Simulation summary

When Mo2RuPtSi2 (space group P2_1/c, monoclinic) (SL with (m, n) = (2, 2)) is calculated with DFT (r2SCAN), the mean interatomic distance between ruthenium and its 4 nearest neighbouring atoms is 2.384 Å and the mean interatomic distance between platinum and its 4 nearest neighbouring atoms is 2.421 Å. When VS2 (space group P-3m1) is calculated with rev-vdW-DF2, the near-Fermi-level density of states (DOS, window half-width ≈ 0.4 eV) is 0.617 states/eV per atom. When Sc6In2CN (space group P4/mmm) (1 + 1 superlattice) is calculated with DFT (PBEsol), the near-Fermi-level density of states (DOS, window half-width ≈ 0.4 eV) is 0.368 states/eV per atom. When NbVC2 (space group P4/mmm, tetragonal) (SL with (m, n) = (1, 1)) is calculated with DFT (r2SCAN), the theoretical density is 6.817 g cm⁻³, the mean nearest-neighbour distance is 2.164 Å, the a-axis lattice constant is 3.074 Å, the unit-cell parameter c is 4.328 Å, the mean interatomic distance between niobium and its 6 nearest neighbouring atoms is 2.170 Å and the mean interatomic distance between vanadium and its 6 nearest neighbouring atoms is 2.170 Å. As measured, MoP (P-6m2) has a volume of 14.35 Å³/atom (diffraction). We ran hybrid DFT (HSE06) on molybdenum monophosphide (space group P6_3/mmc, hexagonal) and found that its cell volume per atom is 14 Å^3/atom. In experiments on MnCo2Sn (Fm-3m), the ordered moment is 4 μB (L2_1, for Mn). When L21 MnCo2Sn is calculated with SOGGA, the near-Fermi-level density of states (DOS, window half-width ≈ 0.4 eV) is 0.437 states/eV per atom, the spin polarisation near the Fermi level is 48.99 % and the maximum local spin moment is 3.120 μB. We ran DFT (PBEsol) on SrCaMgH6 (space group P3m1, trigonal) (SL with (m, n) = (1, 1)) and found that its transverse elastic wave velocity in the polycrystal is 3.929 km s⁻¹ and its Debye temperature from elastic wave velocities is 580.9 K. We ran WC on NiAgIn4 (space group P4/nbm) (1 + 1 superlattice) and found that its near-Fermi-level density of states (DOS, window half-width ≈ 0.4 eV) is 0.474 states/eV per atom. Experiment gives AuAl2 (Fm-3m) a volume of 18.00 Å³/atom (diffraction). We ran DFT (PBEsol) on purple gold (AuAl2) and found that its cell volume per atom is 18 Å^3/atom. When ordered HfTa0.5Nb0.5Mn2 (space group P4/mmm, tetragonal) (SL with (m, n) = (1, 1)) is calculated with DFT-LDA, the net spin moment is 0.0 μ_B/atom. We ran DFT (r2SCAN) on KInO2 (space group P6_3/mmc, hexagonal) (remark: doubtful) and found that its hole eff. mass (directional harmonic avg.) is 1.760 m₀. When LaAlTe2 (space group Pm, monoclinic) is calculated with PET-OMAD-S (machine-learned potential), the heat of formation is -1.0 eV per atom.